Computed values

PET-OMat-S (machine-learned potential) gives TaAgPtNi [I-4m2] a V/N of 15.2 Å^3/atom.
M06-2X gives AlB2N3 [P3m1] (+0.5% uniaxial strain along [11-20]) a calculated band gap Eg of 7.26 eV.
r²SCAN+D3(BJ) predicts that BiSb3S4Te2 [Pm] has a heat of formation of -0.24 eV atom⁻¹.
DFT-PBEsol predicts that RuCo5 [Cmmm] has a near-Fermi-level density of states (DOS, window half-width ≈ 0.2 eV) of 1.621 states/eV per atom, a DOS spin polarization near EF of -11.47 % and a highest spin moment of any atom of 1.304 μ_B.
HISS gives A15 V3Pt (remark: without LO-TO splitting) an ω_max(Γ) of 309 cm-1.
rSCAN predicts that IrAl6Si2 [P-62m] (remark: doubtful: it includes the strain energy of another functional's geometry) has a heat of formation of -0.29 eV atom⁻¹.
DFT (LDA) predicts that Ga5AlP4As2 [P3m1] (uniaxial [11-20] strain of -1%) has a calculated band gap Eg of 0.29 eV.
DFT (LDA) gives LaPt4Zn [Cmmm] a V/N of 17.6 Å^3/atom.
PET-MAD-S 1.6 (machine-learned potential) predicts that Cs2GaF5 [P4/mmm] has a C44 of 15.41 GPa, a Hill-averaged Poisson ratio of 0.275, an aggregate compressional wave velocity VP of 3.393 km/s, a polycrystalline shear wave velocity of 1.890 km/s and a θD^el of 226.0 K.
DFT-PBEsol predicts that Rb4SSe [R-3m] has a B0 of 16 GPa.
DFT-PBEsol predicts that Au2SnS3 [Cc] has a V/N of 22.8 Å^3/atom.
vdW-DF2 gives V4C2SSe [P-6m2] a near-Fermi-level density of states (DOS, window half-width ≈ 0.2 eV) of 0.783 states/eV per atom.
DFT-r2SCAN gives TiTaN [P4/mmm] an in-plane ρλ product of 14.71 10⁻¹⁶ Ω m² and a (ρλ)_c of 15.44 10⁻¹⁶ Ω m².
GLLB-SC predicts that NaS [R3m] has a calculated smallest direct gap of 2.762 eV.
DFT-HSE06 gives Tl3TaS4 [I-43m] a V/N of 29.7 Å^3/atom. Experiment gives Tl3TaS4 (I-43m) a volume of 28.20 Å³/atom (diffraction).
r²SCAN+D3(BJ)-ATM predicts that Ca2S3O3 [C2] (remark: doubtful) has an average ε∞ of 5.585 and a static refractive index n(0) averaged over directions of 2.363.